According to HSE06+D3, rhombohedral titanium dichloride (TiCl₂) (R3m) has a cell parameter a of 3.220 Å, a c lattice constant of 19.14 Å, a density of 3.442 g/cm³ and a ⟨dNN⟩ of 2.435 Å. Experimentally, TiCl2 (C6, P-3m1) has a density of 3.13 g/cm³. According to PBEsol, ScInSSe (R3m) has a cell parameter a of 3.753 Å, a c lattice constant of 22.61 Å, a density of 4.891 g/cm³ and a ⟨dNN⟩ of 2.732 Å. At the r²SCAN level, La3In2Ga (P-3m1) (+1.5% uniaxial strain along [11-20]) shows a cell parameter a of 5.497 Å, a c lattice constant of 6.755 Å, a density of 6.654 g/cm³, a ⟨dNN⟩ of 3.334 Å, a d_min(Ga–first shell) of 3.321 Å and a maximum first-shell bond length around gallium of 3.378 Å. At the r²SCAN level, TiVN (P4/nmm) shows a cell parameter a of 3.038 Å, a c lattice constant of 7.137 Å, a density of 5.688 g/cm³ and a ⟨dNN⟩ of 1.987 Å. At the r²SCAN level, triclinic ordered RuAl₀.₇₅In₂.₂₅ (P1) (biaxial ε∥ = -1.2%, (001) plane) shows a cell parameter a of 6.850 Å, a b-axis lattice constant of 6.884 Å, a c lattice constant of 7.035 Å, a density of 7.612 g/cm³, a ⟨dNN⟩ of 2.593 Å and a d_min(In–first shell) of 2.604 Å. At the HSE06 level, monoclinic AgInTe₂O₈ (C2/m) shows a cell parameter a of 9.084 Å, a b-axis lattice constant of 5.903 Å, a density of 4.814 g/cm³, a ⟨dNN⟩ of 1.866 Å, a conventional-cell β of 94.53 deg and a d_min(Te–first shell) of 1.787 Å. According to HSE06, triclinic Na₃InI₂Cl₄ (P-1) (biaxial ε∥ = +3%, (001) plane) has a cell parameter a of 7.464 Å, a b-axis lattice constant of 7.521 Å, a c lattice constant of 7.363 Å, a density of 3.086 g/cm³, a ⟨dNN⟩ of 2.723 Å and a d_min(Cl–first shell) of 2.578 Å. At the HSE06 level, rhombohedral barium cyanamide (BaCN₂) (R-3m) shows a cell parameter a of 4.297 Å, a c lattice constant of 15.33 Å, a density of 3.605 g/cm³, a ⟨dNN⟩ of 1.625 Å and an average bond length from Ba to its 6 closest atoms of 2.812 Å. In experiments on BaCN2 (orthorhombic, Pn21a or Pnma), the density is 3.11 g/cm³ (single crystal, X-ray density, X-ray diffraction). According to PBEsol, orthorhombic Ba₂Ga₃Sn (Pmm2) has a cell parameter a of 4.479 Å, a b-axis lattice constant of 5.047 Å, a c lattice constant of 7.766 Å, a density of 5.700 g/cm³ and a ⟨dNN⟩ of 2.872 Å. According to r²SCAN, famatinite-type Cu₃SbSe₄ has a cell parameter a of 5.664 Å, a c lattice constant of 11.29 Å, a density of 5.760 g/cm³ and a ⟨dNN⟩ of 2.426 Å. When Cu3SbSe4 (I-42m) is measured, a = 5.654 Å and the density is 6 g/cm³ (298 K, pycnometric). At the r2SCAN+rVV10 level, hexagonal molybdenum ditelluride (MoTe₂) (P-6m2) (biaxial ε∥ = +3%, (0001) plane) shows a cell parameter a of 3.647 Å, a c lattice constant of 7.755 Å, a density of 6.526 g/cm³, a ⟨dNN⟩ of 2.745 Å, a d_min(Mo–first shell) of 2.745 Å and a maximum first-shell bond length around molybdenum of 2.745 Å. When unstrained MoTe2 (P63/mmc) is measured, the density is 7780 kg/m³, or 7.78 g/cm³. At the r²SCAN level, monoclinic ZrTaMoSi₆ (P2) shows a cell parameter a of 4.783 Å, a b-axis lattice constant of 6.592 Å, a c lattice constant of 4.810 Å, a density of 6.740 g/cm³, a ⟨dNN⟩ of 2.559 Å and a conventional-cell β of 119.3 deg. At the r²SCAN level, trigonal CrHfAs₂ (P-3m1) (biaxial ε∥ = +1%, (0001) plane) shows a cell parameter a of 3.745 Å, a c lattice constant of 6.163 Å, a density of 8.436 g/cm³, a ⟨dNN⟩ of 2.620 Å, a d_min(Cr–first shell) of 2.583 Å and a maximum first-shell bond length around chromium of 2.583 Å. At the PBEsol level, tetragonal LuIrSi₃ (I4mm) shows a cell parameter a of 4.110 Å, a c lattice constant of 9.727 Å, a density of 9.122 g/cm³ and a ⟨dNN⟩ of 2.459 Å. At the r²SCAN level, SiGe (Pmma) (+3% biaxial strain in the (010) plane) shows a cell parameter a of 4.039 Å, a b-axis lattice constant of 3.882 Å, a c lattice constant of 5.710 Å, a density of 3.736 g/cm³, a ⟨dNN⟩ of 2.422 Å and a d_min(Si–first shell) of 2.422 Å. According to r²SCAN, orthorhombic SrCa₂Ga₄ (Immm) (biaxial ε∥ = +3.6%, (001) plane) has a cell parameter a of 4.401 Å, a b-axis lattice constant of 4.791 Å, a c lattice constant of 18.18 Å, a density of 3.869 g/cm³, a ⟨dNN⟩ of 2.856 Å and a perpendicular strain ε⊥ along the (001) normal of -2.308 %.